compound & space group & system & functional & result & observed \\
\hline
Y$_{4}$PN$_{3}$ & Pm$\bar{3}$m & - & DFT (PBE) & average volume per atom 16.9 A^3/atom & - \\
CsCl-type KBr & - & external pressure of 8 GPa & DFT (LDA) & average volume per atom 23.0 A^3/atom & KBr (Fm-3m) at ambient pressure: volume = 35.69 Å³/atom (diffraction) \\
LaYNb$_{2}$O$_{8}$ & C2 & - & MACE-MPA-0 (machine-learned potential) & K$_{0}$ 120 GPa & - \\
KLaNBr & R3m & (11$\bar{2}$0) biaxial strain, ε = +1.6% & hybrid DFT (HSE06) & calculated smallest direct gap 3.662 eV & - \\
ordered Sn$_{0.5}$Si$_{0.5}$O$_{2}$ & P6$_{3}$mc & - & AM05 & calculated smallest direct gap 2.938 eV & - \\
Sn2GeSi & P-4m2 & -0.5% biaxial strain in the (001) plane & GFN1-xTB (tight binding) & strain energy E$_{s}$ 0.314 meV/atom; mean in-plane stress (negative in compression) -0.348 GPa & - \\
CrTiNbN3 & P-3m1 & +2.4% uniaxial strain along [0001] & DFT (PBEsol) & mean transverse strain ε$_{trans}$ -0.765 % & - \\
GdPdSi$_{3}$ & P2/m & - & PBE+U & magnetic moment 0.00 μB per atom & - \\